When TlBr (Pm-3m) is measured, the volume is 31.52 Å³/atom (diffraction). PET-MAD-S 1.6 (machine-learned potential) predicts that rock-salt TlBr (No. 225) has a cell volume per atom of 37.2 A^3/atom.

As measured, InTe (P63/mmc) has a band gap of 2.1 eV (film, 1 layer, scanning tunnelling spectroscopy). PBE+D3(BJ) gives hexagonal InTe (No. 194) a calculated maximum gap around the Fermi energy of 0.243 eV and a calculated HOMO-LUMO gap of 0.243 eV.

DFT (PBEsol) predicts that the (101) surface plane of tetragonal PdPb2 (No. 140) (slab thickness = 6.7 Å) has an average nearest-neighbor distance of 2.792 angstrom, a z_max − z_min of the slab's atomic positions of 4.962 angstrom and a minimum atomic pair distance r_min of 2.746 angstrom.

SevenNet-0 (machine-learned potential) gives YScInN3 (I4mm) a min. optical phonon freq. at Γ (imag. as negative) of 115.7 1/cm.

DFT (PBE) gives the (010) surface of MnP-type PdGe (Pnma) (3.6 Å film) (remark: doubtful: it includes the strain energy of another functional's geometry) a surface energy σ of 0.83 J/m².

DFT (PBEsol) predicts that Ga2ScAlO6 (R3) has a cell volume per atom of 9.9 A^3/atom.

PBE+D3(BJ) gives cubic Li4Zn4As3P (No. 215) a hole effective mass mh* harmonically averaged over directions of 0.157 mₑ.

DFT (PBE) gives monoclinic InGaBAl3N6 (No. 8) (remark: doubtful: the cells may differ in a second way, such as a distortion that only some of them made, so their differences needn't come from the stated change) an average nearest-neighbor distance around B (CN = 4) of 1.706 angstrom.

DFT (PBE) gives the (010) surface plane of monoclinic GaAlSb2 (No. 8) (slab thickness = 8.2 Å) an electronic density of states near the Fermi level (within about 0.2 eV) of 0.330 states/eV per atom.

MACE-MPA-0+D3(BJ) (machine-learned potential) predicts that orthorhombic MgSe2O5 (No. 60) has an enthalpy of formation of -1.55 eV per atom.

PW91 gives the (010) surface plane of orthorhombic TaMo5 (No. 65) (slab thickness = 13.5 Å) (remark: doubtful: it includes the strain energy of another functional's geometry) a surface energy σ of 2.88 J/m².

DFT (PBEsol) predicts that a neutral Zr-on-Hf antisite in hexagonal HfZr3Nb2N6 (No. 187) (48 atoms per supercell) has an electronic density of states near the Fermi level (within about 0.4 eV) of 0.349 states/eV per atom.